Simulation summary

SevenNet-l3i5 (machine-learned potential) predicts that hexagonal GaBiO3 [P63/mmc] (remark: without LO-TO splitting) has an ω_max(Γ) of 633 cm⁻¹.
PET-OMat-S (machine-learned potential) gives Mg3FeB8 [Cmmm] (+1.5% biaxial strain in the (001) plane) a strain energy of 4.683 meV per atom and an average in-plane normal stress (+ tensile, − compressive) of 5.339 GPa.
DFT-LDA gives a sheet of Hf2V2S3Se5 (on the lattice of Hf2Sn2S3Se5) a density of electronic states g(E) within roughly 0.2 eV on either side of the Fermi level of 0.600 states/eV per atom, an electron spin polarization in an energy window around E_F of 97.39 % and a maximum local spin moment of 1.276 μB.
HSE06@PBE predicts that LiCH3O3 [Pna21] (at 2 GPa) has a computed smallest direct gap of 7.258 eV.
DFT (PBEsol) gives tetragonal AlGa2PAs2 [I-4m2] a m_e* of 0.08 mₑ.
Experiment gives unstrained CsAuCl3 (I4/mmm) a volume of 30.49 Å³/atom (diffraction). MACE-MPA-0+D3(BJ) (machine-learned potential) gives tetragonal CsAuCl3 perovskite [I4/mmm] (+1.6% uniaxial strain along [001]) an average volume per atom of 30.7 Å^3/atom.
Measurements on GaAs (P63mc) find a highest zone-centre phonon of 267 cm⁻¹ (nanostructure, Raman scattering at room temperature). r2SCAN meta-GGA gives wurtzite gallium monoarsenide [P63mc] ((0001) plane strained biaxially by +2.4%, remaining dimensions unchanged) (remark: without LO-TO splitting) an ω_max(Γ) of 254 cm⁻¹.
PBE+D3(BJ) gives cubic InAu [Pm-3m] (remark: doubtful) a mean carrier speed at the Fermi energy of 9.935 10⁵ m/s.